{"compound": "Sc3ZrP4", "space_group": "Pm-3m, No. 221", "method": "r²SCAN+rVV10", "volume [Å³/atom]": 18.5}
{"compound": "HfTaN2", "space_group": "P63/mmc, No. 194", "method": "r2SCAN meta-GGA", "volume [Å³/atom]": 11.1}
{"compound": "KTeOF5", "space_group": "P4/nmm", "method": "r2SCAN meta-GGA", "volume [Å³/atom]": 17.8}
{"compound": "Na4GaVN4", "space_group": "C2", "method": "r2SCAN meta-GGA", "volume [Å³/atom]": 13.5}
{"compound": "Mn7Al17O32", "space_group": "P-43m, No. 215", "method": "r2SCAN meta-GGA", "volume [Å³/atom]": 9.8}
{"compound": "GdI3", "space_group": "R-3", "method": "r²SCAN+rVV10", "volume [Å³/atom]": 43.0}
{"compound": "GaSi2As", "space_group": "Pmn21", "method": "r2SCAN meta-GGA", "volume [Å³/atom]": 21.4}
{"compound": "CaLuHfO3N", "space_group": "Pnma", "method": "PBE0", "volume [Å³/atom]": 13.0}
{"compound": "La2MgSnO6", "space_group": "P21/c", "method": "r²SCAN+rVV10", "volume [Å³/atom]": 12.8}
{"compound": "ScCu14Al", "space_group": "P4/mmm, No. 123", "method": "r2SCAN meta-GGA", "volume [Å³/atom]": 12.2}
{"compound": "Ac2O3", "space_group": "P-3m1, No. 164", "method": "r²SCAN+rVV10", "volume [Å³/atom]": 18.1, "experiment": "volume = 18.16 Å³/atom (diffraction)"}
{"compound": "YSbSi2As8Te6", "space_group": "P-1, No. 2", "method": "r2SCAN meta-GGA", "volume [Å³/atom]": 32.8}
{"compound": "TaMo2Sb", "space_group": "P4/nmm, No. 129", "method": "r2SCAN meta-GGA", "volume [Å³/atom]": 19.1}
{"compound": "CaY2HfTe6", "space_group": "P-31m, No. 162", "method": "r²SCAN+rVV10", "volume [Å³/atom]": 33.3}
{"compound": "Li6TeS2", "space_group": "Immm", "method": "HSE06 hybrid DFT", "volume [Å³/atom]": 17.6}
{"compound": "Al6Ge5", "space_group": "R-3c, No. 167", "method": "HSE06 hybrid DFT", "volume [Å³/atom]": 20.1}
{"compound": "TiIrPt2", "space_group": "P4/mmm, No. 123", "method": "r2SCAN meta-GGA", "volume [Å³/atom]": 14.7}
{"compound": "ScGeSe", "space_group": "P4/nmm, No. 129", "method": "r2SCAN meta-GGA", "volume [Å³/atom]": 19.6}
{"compound": "CuAl", "space_group": "Pmma, No. 51", "method": "r2SCAN meta-GGA", "volume [Å³/atom]": 12.9, "experiment": "CuAl (C2/m): volume = 14.03 Å³/atom (diffraction)"}
{"compound": "Zn3Ta6N4", "space_group": "R-3m, No. 166", "method": "r2SCAN meta-GGA", "volume [Å³/atom]": 12.9}
{"compound": "MnBrCl", "space_group": "Pmmn", "method": "r²SCAN+rVV10", "volume [Å³/atom]": 27.6}
{"compound": "LuNb4O8", "space_group": "P-6m2, No. 187", "method": "r2SCAN meta-GGA", "volume [Å³/atom]": 13.0}
{"compound": "RhV7S14", "space_group": "P-3, No. 147", "method": "r2SCAN meta-GGA", "volume [Å³/atom]": 17.3}
{"compound": "SnNb2S4", "space_group": "R-3m", "method": "r²SCAN+rVV10", "volume [Å³/atom]": 20.1}